PBEsol+U predicts that WIn6O12 in R-3, No. 148 has a volume of 12.4 Å³/atom. Experiment gives WIn6O12 (R-3) a volume of 12.19 Å³/atom (diffraction).

PBE gives Ga8As5Sb3 in Cm (+1.5% uniaxial strain along [001], other dimensions held) a calculated band gap of 0.00 eV.